Simulation summary

compound & space group & case & method & remark & result & experiment \\
\hline
Ca$_{2}$OsInO$_{6}$ & P2$_{1}$/c & neutral vacant calcium site (Va$_\text{Ca}$), 40-atom supercell & HSE06 & not the ground state; doubtful & calculated max. energy gap near E$_{F}$ 0.478 eV & - \\
In3Ga2AlN6 & R3 & O substituting for N (site 1 of 4), 8.33% O & HSE06 & - & calculated max. energy gap near E$_{F}$ 1.042 eV; calculated HOMO-LUMO energy gap ΔE$_{HL}$ 0.000 eV & - \\
palmierite-type Ba3Nb2O8 & R-3m & Sr substituting for Ba (4-fold site), 1 in 6 & DD-r2SCANH & - & calculated max. energy gap near E$_{F}$ 7.446 eV; calculated HOMO-LUMO energy gap ΔE$_{HL}$ 7.446 eV & - \\
NaBiHf2O6 & Imm2 & neutral O vacancy (site 1 of 3), 30-atom cell & HSE06 & - & calculated max. energy gap near E$_{F}$ 1.869 eV; calculated HOMO-LUMO energy gap ΔE$_{HL}$ 0.000 eV & - \\
In4Ga3P3As4 & Cm & - & LC-ωPBE & - & calculated max. energy gap near E$_{F}$ 5.423 eV; calculated HOMO-LUMO energy gap ΔE$_{HL}$ 5.423 eV & - \\
KNaMg$_{2}$P$_{2}$ & P4mm & - & HISS & - & calculated max. energy gap near E$_{F}$ 2.576 eV; calculated HOMO-LUMO energy gap ΔE$_{HL}$ 2.576 eV & - \\
MgLa2GeO6 & R-3 & Ca substituting for La, 1 in 8 & TASK & - & calculated max. energy gap near E$_{F}$ 5.753 eV; calculated HOMO-LUMO energy gap ΔE$_{HL}$ 0.000 eV & - \\
triclinic US₂O₉ & P1̄ & - & N12-SX & - & calculated max. energy gap near E$_{F}$ 5.342 eV; calculated HOMO-LUMO energy gap ΔE$_{HL}$ 5.342 eV & - \\
P$_{2}$WO$_{8}$ & - & free-standing 2D crystal & HISS & - & calculated max. energy gap near E$_{F}$ 3.517 eV; calculated HOMO-LUMO energy gap ΔE$_{HL}$ 3.517 eV & - \\
InAlN$_{2}$ & R3m & neutral indium antisite on the aluminum site (In$_\text{Al}$) (site 2 of 2), 32-atom supercell & GW (G0W0 from r2SCAN) & - & calculated max. energy gap near E$_{F}$ 1.356 eV; calculated HOMO-LUMO energy gap ΔE$_{HL}$ 1.356 eV & Al0.5In0.5N (alloy, wurtzite, P63mc): optical gap = 2.56 eV (film, sputtered on sapphire, degenerate n-type 10^20-10^21 cm-3, Burstein-Moss shifted) \\
Mg$_{2}$Cd$_{2}$Se$_{3}$Te & C2 & copper dopant on a cadmium site (Cu$_\text{Cd}$), Cu doping level: 25% & GGA-PBEsol & - & calculated max. energy gap near E$_{F}$ 1.198 eV; calculated HOMO-LUMO energy gap ΔE$_{HL}$ 0.000 eV & - \\
Cd$_{3}$ZnS$_{3}$Te & Cm & magnesium dopant on a zinc site (Mg$_\text{Zn}$), 1 out of 4 & r2SCANh & - & calculated max. energy gap near E$_{F}$ 1.363 eV; calculated HOMO-LUMO energy gap ΔE$_{HL}$ 1.363 eV & - \\
Cd$_{2}$HgTe$_{3}$ & C2 & vanadium dopant on a cadmium site, V doping level: 5.56% & HISS & doubtful & calculated max. energy gap near E$_{F}$ 1.628 eV; calculated HOMO-LUMO energy gap ΔE$_{HL}$ 1.628 eV & - \\
ZnSiO$_{3}$ (zinc metasilicate) & Pnma & neutral vacant silicon site (Va$_\text{Si}$), 40-atom supercell & r2SCAN+D3(BJ) & doubtful: the moment doesn't fit the electron count, so bands are partly filled on this k-mesh & calculated max. energy gap near E$_{F}$ 4.816 eV; calculated HOMO-LUMO energy gap ΔE$_{HL}$ 0.000 eV & - \\
K$_{2}$NaCoN$_{6}$O$_{12}$ & Fm$\bar{3}$ & neutral vacant nitrogen site (Va$_\text{N}$), 44-atom supercell & GGA-PBEsol & - & calculated max. energy gap near E$_{F}$ 1.072 eV; calculated HOMO-LUMO energy gap ΔE$_{HL}$ 1.072 eV & - \\
MgZn$_{3}$SeTe$_{3}$ & Cm & neutral magnesium self-interstitial (Mg$_\text{i}$), 32-atom supercell & HSEsol & - & calculated max. energy gap near E$_{F}$ 1.021 eV; calculated HOMO-LUMO energy gap ΔE$_{HL}$ 1.021 eV & - \\
BaCoSO & P2$_{1}$/m & chlorine dopant on a sulfur site (Cl$_\text{S}$), 1 out of 8 & r2SCAN0 & - & calculated max. energy gap near E$_{F}$ 2.888 eV; calculated HOMO-LUMO energy gap ΔE$_{HL}$ 2.888 eV; total magnetic moment per cell 1 μ_B; largest on-site spin moment 2.539 μ_B & undoped BaCoSO (Cmcm): band gap = 1.3 eV (single crystal, 295 K, optical conductivity from reflectance) \\
bixbyite In2O3 & Ia-3 & - & evGW0@r2SCAN & - & calculated max. energy gap near E$_{F}$ 2.101 eV; calculated HOMO-LUMO energy gap ΔE$_{HL}$ 2.101 eV & band gap = 2.9 eV (bixbyite, direct) \\
LaYO$_{3}$ (lanthanum yttrium oxide) & P$\bar{6}$m2 & nitrogen dopant on an oxygen site (N$_\text{O}$), 1 out of 18 & HSE06 & - & calculated max. energy gap near E$_{F}$ 2.512 eV; calculated HOMO-LUMO energy gap ΔE$_{HL}$ 2.512 eV; total magnetic moment per cell 1 μ_B; largest on-site spin moment 0.767 μ_B & - \\
Mg₂CoWO₆ & R3, #146 & neutral missing O atom (site 1 of 2), 40-atom cell & HSE03 & doubtful & calculated max. energy gap near E$_{F}$ 1.183 eV; calculated HOMO-LUMO energy gap ΔE$_{HL}$ 1.183 eV; total magnetic moment per cell 10 μ_B; largest on-site spin moment 2.656 μ_B & - \\
Tl$_{2}$InBiBr$_{6}$ & R3 & neutral oxygen at an interstitial site (O$_\text{i}$), 30-atom supercell & HSE06 & - & calculated max. energy gap near E$_{F}$ 1.909 eV; calculated HOMO-LUMO energy gap ΔE$_{HL}$ 1.909 eV & - \\
Pb$_{6}$S$_{5}$Te & P$\bar{3}$m1 & - & HSE06 & - & calculated max. energy gap near E$_{F}$ 0.915 eV; calculated HOMO-LUMO energy gap ΔE$_{HL}$ 0.915 eV & - \\
half-Heusler TiPtGe & - & - & RS-DDH & - & calculated max. energy gap near E$_{F}$ 1.293 eV; calculated HOMO-LUMO energy gap ΔE$_{HL}$ 1.293 eV & - \\
TeO$_{2}$ (tellurium dioxide) & C2/c & bismuth dopant on a tellurium site (Bi$_\text{Te}$), 1 out of 8 & rVV10 & - & calculated max. energy gap near E$_{F}$ 2.401 eV; calculated HOMO-LUMO energy gap ΔE$_{HL}$ 0.000 eV & undoped TeO2 (α, P41212): optical gap = 3.75 eV \\